DFT (PBEsol) predicts that 2H-SiC [P63mc] ((0001) biaxial strain, ε = +1%) has a bulk modulus of 208 GPa. Experimentally, unstrained SiC (phase not stated) has a bulk modulus of 224 GPa.
DFT (PBEsol) gives AlB2-type TaB2 [P6/mmm] (uniaxially strained by -1.2% along [11-20]) a volume of 9.0 Å³ per atom. Experiment gives unstrained TaB2 (P6/mmm) a volume of 8.81 Å³/atom (diffraction).